LAK run on AgIr3 (space group Pm-3m) finished: formation energy = 0.51 eV/atom
DFT (PBEsol) run on Ti5HfN6 (space group P2/m, No. 10), neutral vacant titanium site (site 3 of 3), 24-site supercell, all Δμ = 0 relative to the elemental phases finished: formation energy = 3.62 eV
DFT (PBEsol) run on bismuth selenide chloride (BiSeCl) (space group Pnma, No. 62), (001) facet, 15.0-Å-thick slab finished: ionization energy = 5.95 eV
r2SCAN+D3(BJ) run on ordered Ga0.625Al0.375Se (space group P3m1, No. 156), substitutional cadmium on the aluminum site (site 2 of 3), Cd doping level: 16.7% (remark: doubtful) finished: net spin moment of the cell = 0.167 μB, largest spin moment on one atom = 0.035 μB
r2SCAN+D3(BJ) run on ordered AlTe0.25Se0.25S0.5 (space group P3m1, No. 156), neutral vacant sulfur site (site 2 of 2), 72-site supercell, all Δμ = 0 relative to the elemental phases finished: formation energy = 4.50 eV
DFT (PBEsol) run on RuTa (space group R-3m, No. 166) finished: density of states within about 0.2 eV of the Fermi level = 1.177 states/eV per atom, mean Fermi velocity = 4.323 10⁵ m/s
HSE06@PBE run on AlGa2NP2, (010)-oriented slab, ~7 Å thick, indexed on the ordered crystal's axes, outermost P replaced by As finished: calculated smallest direct gap = 2.497 eV
MACE-MPA-0 (machine-learned potential) run on ZnMg2O3 (space group Immm, No. 71), neutral vacant zinc site, +1.5% biaxial strain in the (001) plane (cubic {110}), 30-atom supercell, referenced to the pure elements finished: formation energy = 3.25 eV
DFT (PBE) run on ordered Na0.75Li0.25Br0.25Cl0.75 (space group R3m, No. 160) (remark: doubtful) finished: hole mass (harmonic mean over directions) = 2.899 m_e
HSEsol run on ordered Hf0.5Zr0.25Ti0.25O2 (space group I-42m, No. 121), neutral vacant oxygen site (4-fold site), calculated in a cell of 24 atoms finished: calculated widest gap near the Fermi level = 3.074 eV, calculated gap between filled and empty levels = 1.651 eV
DFT (PBEsol) run on ZnSnN2 (space group P3m1), (11-20) surface, 6.8 Å film finished: mean distance to the nearest neighbour = 1.973 Å, distance between the film's outermost nuclei = 5.124 Å, shortest distance between two atoms = 1.926 Å
DFT (PBE) run on body-centered tetragonal zinc monoxide, (100) facet, 8.3-Å-thick slab finished: ionization energy = 5.58 eV; vs lab value: ZnO (P63mc): ionisation energy 7.3 eV (n-type, photoelectric emission)
PBE+D3(BJ) run on SnNbS4 (space group P2/m, No. 10), neutral vacant sulfur site (next to 2 Nb and 1 Sn), calculated in a cell of 24 atoms finished: mean outward shift of the defect site's first shell of neighbours = 0.383 Å, largest shift of a host atom = 0.493 Å
PBE+D3(BJ) run on cerium tritelluride (CeTe3) (space group Cmcm, No. 63) finished: lattice constant a = 4.362 Å, lattice constant b = 25.03 Å, lattice constant c = 4.371 Å, density = 7.279 g/cm³, mean distance to the nearest neighbour = 3.152 Å, mean spacing of the layers = 12.51 Å; vs lab value: b = 26.02 Å (single crystal, X-ray diffraction, on the paper's own axes)
r2SCAN meta-GGA run on ordered Ge0.25Sn0.75O2 (space group P2/m, No. 10), neutral tin antisite on the germanium site, 48-site supercell, all Δμ = 0 relative to the elemental phases finished: formation energy = -0.48 eV
r2SCAN+SOC run on β-disilver telluride (space group P21/c, No. 14) (remark: doubtful) finished: density of states within about 0.4 eV of the Fermi level = 0.040 states/eV per atom
DFT-LDA run on Mo3NbCN3 (space group P3m1, No. 156) finished: density of states within about 0.4 eV of the Fermi level = 0.371 states/eV per atom
r2SCAN meta-GGA run on Ti2NbHfO8 (space group P1, No. 1), neutral niobium antisite on the titanium site (site 1 of 2), calculated in a cell of 36 atoms (remark: doubtful) finished: density of states within about 0.4 eV of the Fermi level = 0.227 states/eV per atom
DFT (PBEsol) run on ordered Sn0.5Si0.5O2 (space group C2221, No. 20), (110) facet, 5.1-Å-thick slab finished: mean distance to the nearest neighbour = 1.709 Å, distance between the film's outermost nuclei = 2.930 Å, shortest distance between two atoms = 1.617 Å
RPBE run on sodium trivanadate (NaV3O8) (space group P21/m, No. 11), neutral vacant oxygen site (site 6 of 8), 48-site supercell, all Δμ = 0 relative to the elemental phases (remark: doubtful: it includes the strain energy of another functional's geometry) finished: formation energy = 2.92 eV
HSE06@PBE run on GaAl2PAs2 (space group Imm2), (010) surface, 6.0 Å film finished: calculated smallest direct gap = 1.375 eV
PET-OMAD-S (machine-learned potential) run on WMo2O9 (space group P-3m1, No. 164) finished: elastic Debye temperature = 655.5 K
r2SCAN+rVV10 run on Al5CuNi (space group R3m, No. 160), neutral nickel antisite on the copper site, calculated in a cell of 28 atoms finished: density of states within about 0.4 eV of the Fermi level = 0.374 states/eV per atom
DFT (PBEsol) run on GaIn2PAs2 (space group Cm, No. 8) (remark: without LO-TO splitting) finished: highest zone-center phonon frequency = 339 cm-1